Simulation summary

cubic Nb3Rh in #223, +1% (111) biaxial strain
functional: r²SCAN
mean atomic volume: 17.2 Å3/atom
measured: unstrained Nb3Rh (Pm-3n): volume 16.73 Å³/atom (diffraction)

monoclinic Ag2HgGeS3Te in #8, +1.5% (001) biaxial strain
functional: r2SCAN0
mean atomic volume: 25.1 Å3/atom

tetragonal WOCl4 in #79, +0.5% (001) biaxial strain
functional: rVV10
mean atomic volume: 23.3 Å3/atom
measured: unstrained WOCl4 (I4): volume 23.94 Å³/atom (diffraction)

cubic ordered VW0.5Mo0.5 in #225, pressurized to 3 GPa
functional: PET-MAD-S 1.6 (machine-learned potential)
mean atomic volume: 14.3 Å3/atom

Ba3Mg2Cu2As4 in P-3m1
functional: WC
mean atomic volume: 25.3 Å3/atom

cubic Mg3SiO in #221
functional: GGA-PBEsol
mean atomic volume: 14.7 Å3/atom

monoclinic SrP2O6 in #12
functional: r²SCAN
mean atomic volume: 11.1 Å3/atom
measured: SrP2O6 (P21/c): volume 13.76 Å³/atom (diffraction)

monoclinic SnPbGe3Si3 in #6, +1.6% (001) biaxial strain
functional: PBEsol0
mean atomic volume: 24.8 Å3/atom

rhombohedral ordered In0.6Al0.4Sb in #160
functional: r²SCAN
mean atomic volume: 32.8 Å3/atom

orthorhombic NbW2Mo3 in #38
functional: r2SCAN+SOC
mean atomic volume: 16.1 Å3/atom

orthorhombic MgPb2S2Se in #71
functional: PET-OMat-S (machine-learned potential)
mean atomic volume: 24.9 Å3/atom

orthorhombic Hf2AlSi2 in #71
functional: HSE
mean atomic volume: 16.7 Å3/atom

orthorhombic Ti3Co2IrAl6 in #65
functional: PET-OMat-S (machine-learned potential)
mean atomic volume: 14.3 Å3/atom

wurtzite HgS
functional: PET-OMAD-S (machine-learned potential)
mean atomic volume: 25.3 Å3/atom
measured: HgS (F-43m): volume 25.05 Å³/atom (diffraction)

tetragonal Fr2WOCl5 in #107, +2% (001) biaxial strain
functional: SG4
mean atomic volume: 31.9 Å3/atom

trigonal Sc2InGaO6 in #164, -2% uniaxial deformation along [0001]
functional: HSE
mean atomic volume: 12.1 Å3/atom